formula  symmetry  method  volume per atom [Å³/atom]  experiment
CsLi17Nb18O36  P-3  PBEsol  10.1  -
LiAl7Ta16O48  Fmmm, no. 69  r2SCAN  10.8  -
Eu2BiO  I4/mcm, no. 140  r2SCAN+rVV10  26.1  -
Cs2KGaSb2  Ibam, no. 72  r2SCAN+rVV10  40.2  -
Nb10NiSi5  I422, no. 97  r2SCAN  16.0  -
K2Pd5AlAs2  I4/mmm, no. 139  r2SCAN  20.0  -
Ba3Bi2O6  I4/mmm  r2SCAN  19.3  -
TaW2  P-3m1, no. 164  r2SCAN  16.5  -
K4Sn2GeSi  I-4, no. 82  r2SCAN  34.4  -
PbSn2I6  P-31m, no. 162  HSE06  46.6  -
FeW4(N3)23NF  P1, no. 1  r2SCAN+rVV10  14.2  -
ZnFe7Si4O16  Cm  r2SCAN+U  11.0  -
SiBAsO6  C2, no. 5  r2SCAN+rVV10  11.9  -
Pt2Hf5N4  R-3m, no. 166  r2SCAN  13.4  -
ScGeTe3  R-3  r2SCAN+rVV10  31.0  -
Al2Si34C35O  Pmm2, no. 25  r2SCAN  10.4  -
TiV2MoO10  P4, no. 75  r2SCAN+U  12.8  -
Rb2FeO4  Pnma, no. 62  r2SCAN+U  18.2  -
NaBiNiWO6  R3, no. 146  HSE06  11.9  -
RbKSi2  P-42c  r2SCAN  33.2  -
Y3Ni4Sn13  Pm-3n, no. 223  r2SCAN+U  21.9  -
Bi2TeS2  R-3m, no. 166  rev-vdW-DF2  28.9  -
Mn2Fe6GeAs7  Pm, no. 6  r2SCAN  14.6  -
Mg12AlB17O39  I-4  r2SCAN  9.2  -
PbBiScO6  P4_2nm, no. 102  r2SCAN+rVV10  13.2  -
Zn4PtO5  P4_2/mmc, no. 131  r2SCAN  12.0  -
h-YFeO3  P6_3cm, no. 185  r2SCAN+U  12.5  YFeO3 (Pnma): volume = 11.19 Å³/atom (diffraction)
W3Si  P4/nmm, no. 129  r2SCAN  14.9  -
CdS  P6_3/mmc, no. 194  r2SCAN+rVV10  20.3  CdS (F-43m): volume = 24.81 Å³/atom (diffraction)
Ni8Cr2O11  P-3, no. 147  r2SCAN+U  9.3  -
Ni2Pd4Pt3  Cmmm  r2SCAN  14.2  -
Ag3AlO4  P-43n, no. 218  r2SCAN  12.8  -